{"compound": "molybdenum diselenide (MoSe₂)", "system": "nanosheet", "method": "HSE06@PBE", "calculated minimum direct band gap [eV]": 2.081}
{"compound": "3R-MoSSe", "system": "-1% biaxial strain in the (0001) plane", "method": "HSE06@PBE", "calculated minimum direct band gap [eV]": 2.305}
{"compound": "lead(II) oxide (PbO)", "space_group": "Cmce", "experiment": "PbO (P4/nmm): smallest direct gap = 2.84 eV (300 K, optical absorption)", "method": "HSE06@PBE", "calculated minimum direct band gap [eV]": 2.619}
{"compound": "In₄TeSe₂S", "space_group": "Fmm2", "system": "-2% biaxial strain in the (001) plane", "method": "r2SCAN", "remark": "doubtful: the gap is so narrow that the bands may be crossed or inverted", "calculated minimum direct band gap [eV]": 0.059}
{"compound": "1T-SnSe2", "space_group": "P-3m1", "system": "+1.5% uniaxial strain along [1-100]", "experiment": "unstrained SnSe2 (CdI2 type (C6), P-3m1): smallest direct gap = 1.62 eV (direct transition, optical absorption)", "method": "GW (G0W0 from PBE)", "calculated minimum direct band gap [eV]": 1.125}
{"compound": "Sr₂ZrSnO₆", "space_group": "Fm3̄m", "method": "mBJ", "calculated minimum direct band gap [eV]": 5.581}
{"compound": "Na₄Au₂SbAs", "space_group": "Amm2", "system": "+1.5% biaxial strain in the (100) plane, other dimensions held", "method": "HSE06@PBE", "calculated minimum direct band gap [eV]": 0.761}
{"compound": "GeSi4", "space_group": "R-3m", "system": "+0.75% uniaxial strain along [1-100]", "method": "PBE", "calculated minimum direct band gap [eV]": 1.087}
{"compound": "BaZnOSe", "space_group": "Pm", "system": "-3% biaxial strain in the (001) plane", "method": "HSE03", "calculated minimum direct band gap [eV]": 1.498}
{"compound": "lead telluride (PbTe)", "space_group": "Fm3̄m", "system": "at 4 GPa", "experiment": "PbTe (rocksalt, Fm-3m) at ambient pressure: smallest direct gap = 0.32 eV (300 K)", "method": "WC", "calculated minimum direct band gap [eV]": 0.581}
{"compound": "Li₂TaAsO₆", "space_group": "R3̄", "method": "r2SCANh", "calculated minimum direct band gap [eV]": 4.411}
{"compound": "InAlO₃", "space_group": "R3c", "method": "GW (G0W0 from PBE)", "calculated minimum direct band gap [eV]": 4.105}
{"compound": "MgCdS₂", "space_group": "P3m1", "method": "HSE06@PBE", "calculated minimum direct band gap [eV]": 2.846}
{"compound": "ZrSiO4", "space_group": "P2", "method": "HSE06", "calculated minimum direct band gap [eV]": 6.353}
{"compound": "layered lithium cobalt oxide", "space_group": "R3̄m", "system": "+3% uniaxial strain along [0001]", "method": "GW (G0W0 from PBEsol)", "calculated minimum direct band gap [eV]": 1.892}
{"compound": "Mg5Cd3S8", "space_group": "P222", "method": "HSE06", "calculated minimum direct band gap [eV]": 3.527}
{"compound": "Si₂GeO₆", "space_group": "C2", "system": "+0.5% uniaxial strain along [010]", "method": "r2SCAN", "calculated minimum direct band gap [eV]": 5.490}
{"compound": "Mg8S5Se3", "space_group": "P3m1", "method": "r2SCAN", "calculated minimum direct band gap [eV]": 3.383}
{"compound": "Ge5SiN8", "space_group": "I-4", "system": "-1% biaxial strain in the (001) plane", "method": "PBEsol", "calculated minimum direct band gap [eV]": 2.367}
{"compound": "Li2TiWO6", "space_group": "R3", "system": "at 6 GPa", "method": "PW91", "calculated minimum direct band gap [eV]": 3.605}
{"compound": "delafossite copper indium oxide", "space_group": "R3̄m", "method": "PBEsol", "calculated minimum direct band gap [eV]": 0.738}
{"compound": "Ba₂ScNbO₆", "space_group": "P4/mmm", "method": "HSE06", "calculated minimum direct band gap [eV]": 1.983}
{"compound": "WMoSe₄", "space_group": "Cc", "experiment": "WMoSe4 (alloy, P63/mmc): smallest direct gap = 1.56 eV (optical absorption at room temperature)", "method": "GW (G0W0 from PBE)", "calculated minimum direct band gap [eV]": 1.439}
{"compound": "Be₃Zn₃S₄Se₂", "space_group": "Cm", "system": "+1% uniaxial strain along [001]", "method": "PBEsol", "calculated minimum direct band gap [eV]": 2.665}
{"compound": "10H-silicon carbide", "space_group": "P3m1", "experiment": "SiC (cubic, F-43m): smallest direct gap = 6.0 eV (300 K)", "method": "PBEsol0", "calculated minimum direct band gap [eV]": 4.824}
{"compound": "Sb2STe2", "system": "sheet, -0.75% biaxial strain in its plane", "method": "LDA", "calculated minimum direct band gap [eV]": 0.842}
{"compound": "Al3As2Sb", "space_group": "I-4m2", "system": "-1% biaxial strain in the (001) plane", "method": "PBEsol", "calculated minimum direct band gap [eV]": 1.036}
{"compound": "wurtzite beryllium sulfide", "system": "at 10 GPa", "method": "GW (G0W0 from LDA)", "calculated minimum direct band gap [eV]": 6.766}
{"compound": "Ba2TiSnO6", "space_group": "P4/mmm", "method": "PBEsol", "calculated minimum direct band gap [eV]": 2.084}
{"compound": "Zn4SSe2Te", "space_group": "Amm2", "method": "LDA", "calculated minimum direct band gap [eV]": 0.562}
{"compound": "lanthanum yttrium oxide (LaYO₃)", "space_group": "R3̄c", "system": "at 3 GPa", "method": "LDA", "calculated minimum direct band gap [eV]": 4.185}
{"compound": "YTeCl", "space_group": "P6₃mc", "system": "on the lattice of BiTeCl", "method": "GW (G0W0 from PBEsol)", "calculated minimum direct band gap [eV]": 3.226}